compound; symmetry; system; method; remark; result; lab value
BaRaPdO₃; C2/c, no. 15; -; PET-MAD-S 1.6 (machine-learned potential); -; bulk modulus 89 GPa; -
K₅AuI₄; C2/m, no. 12; -; PET-OMAD-S (machine-learned potential); without LO-TO splitting; highest zone-center phonon frequency 118 cm-1; -
ordered Sn₂.₅Si₀.₅Pb₂; R3m, no. 160; -; DFT-HSE06; -; formation energy 0.19 eV/atom; -
Zn3MoN4; Pmn21; -1% biaxial strain in the (001) plane; DFT-r2SCAN; -; "longest distance from Mo to its first shell of neighbours 1.870 Å; strain normal to the (001) plane 0.776 %"; -
GeO₂; I4̄m2, no. 119; -; DFT-r2SCAN; -; static dielectric constant 4.7; GeO2 (P42/mnm): static permittivity = 14.5 (single crystal, in the basal plane, infrared reflectance)
Ba3MgO4; Pmmm; -; DFT-PBEsol; without LO-TO splitting; highest zone-center phonon frequency 457 cm-1; -
Ba₂AlTaO₆; Fm3̄m, no. 225; pressurized to 4 GPa; DFT-r2SCAN; -; "lowest optical phonon at the zone centre (negative if imaginary) 145.7 cm⁻¹; mean electronic relative permittivity 4.326; long-wavelength refractive index (mean over directions) 2.080; birefringence (extraordinary less ordinary index) 0.000"; -
KIrSe₂; R3m, no. 160; -; DFT-r2SCAN; -; volume 23.1 Å³/atom; -
SrBePH; P3m1, no. 156; -; DFT-PBEsol; -; mean electron effective mass 0.79 m_e; -
Pb₂Sn₂Te₃Se; Cm, no. 8; -; DFT-HSE06; -; mean electron effective mass 0.15 m_e; -
NbIr₅Al₄; P4/mmm, no. 123; -; HSE12+SOC; -; volume 13.7 Å³/atom; -
TiIrCoAl; F4̄3m, no. 216; with the lattice vectors of HfIrCoAl; MN12-SX; -; "density of states within about 0.2 eV of the Fermi level 0.211 states/eV per atom; spin polarisation near the Fermi level 100 %; largest spin moment on one atom 1.746 μB"; -
Li3Zn; P4/mmm; -; DFT-HSE06; doubtful: it relaxed to a cell whose proportions differ from the given one's by over 8%; formation energy -0.07 eV/atom; -
WHfVO6; P2; -; DFT-PBEsol; -; net magnetic moment 0.10 μB/atom; -
In₃Ga₃P₄Sb₂; P3m1, no. 156; -; PET-MAD-S 1.6 (machine-learned potential); -; formation energy -0.29 eV/atom; -
Cu4ZnAl; C2/m; -1.5% biaxial strain in the (100) plane; DFT-r2SCAN; doubtful: it relaxed to a cell whose proportions differ from the given one's by over 8%; volume 12.1 Å³/atom; -
Mo₂Ge; P4/nmm, no. 129; -; DFT-PBEsol; -; volume 15.4 Å³/atom; -
HgAsAlSeTe₃; P1, no. 1; -; HSEsol; -; bulk modulus 24 GPa; -
SrTiO3; R-3; +3% biaxial strain in the (10-10) plane; HSE06+BSE; -; "binding energy of the lowest direct exciton 1.011 eV; energy of the lowest bright exciton 4.268 eV; refractive index at 589 nm with excitons 2.176"; unstrained SrTiO3 (Pm-3m): refractive index = 2.49
Mg₂ZnN₂; C2/m, no. 12; -; DFT-PBEsol; -; volume 13.2 Å³/atom; -
AgMg₃Zn₂; Amm2, no. 38; -; rVV10; -; volume 18.3 Å³/atom; -
VCrIr₃Ni₃; P6̄m2, no. 187; -; mBEEF; -; volume 12.3 Å³/atom; -
SrHfV₂O₈; P3̄m1, no. 164; -; PET-MAD-S 1.6 (machine-learned potential); -; volume 15.6 Å³/atom; -
Lu₂S₂Te; Immm, no. 71; -; DFT-PBEsol; -; static dielectric constant 15.8; -